DFT results

Q: What does r²SCAN give for intermetallic Hf2W3Re (R-3m)?
A: The average volume per atom is 17.9 Å^3/atom.

Q: What does r²SCAN give for the tungsten iron silicide WFeSi (Pnma)?
A: The average volume per atom is 12.9 Å^3/atom.

Q: What does r²SCAN give for intermetallic BaPt5 (P6/mmm)?
A: The average volume per atom is 19.4 Å^3/atom.

Task: estimate the r²SCAN result for the tin iridium telluride SnIr3Te5 (P2/m).
Answer: average volume per atom 23.8 Å^3/atom

Task: estimate the r²SCAN result for Sc5Hf6N12 (P-3m1).
Answer: average volume per atom 11.7 Å^3/atom

Q: What does r²SCAN give for La5Zn3P3O5Br2 (P4/nmm)?
A: The average volume per atom is 19.6 Å^3/atom.

Task: estimate the r²SCAN result for UNbB2 (Cmcm) (no spin).
Answer: average volume per atom 13.5 Å^3/atom

Task: estimate the r²SCAN result for 2H-GaS.
Answer: average volume per atom 22.6 Å^3/atom
Experiment gives GaS (P63/mmc) a volume of 21.57 Å³/atom (diffraction).

Q: What does r²SCAN give for intermetallic YNiSn3 (I4/mmm)?
A: The average volume per atom is 23.1 Å^3/atom.

Task: estimate the r²SCAN result for the gadolinium aluminum sulfide Gd3AlS6 (Cmc2_1).
Answer: average volume per atom 23.4 Å^3/atom

Q: What does r2SCAN+rVV10 give for the indium bismuth selenide In3BiSe (P2_1/m)?
A: The average volume per atom is 30.0 Å^3/atom.

Task: estimate the HSE result for the aluminum titanium niobium oxide Al15Ti8NbO40 (Pm).
Answer: average volume per atom 10.3 Å^3/atom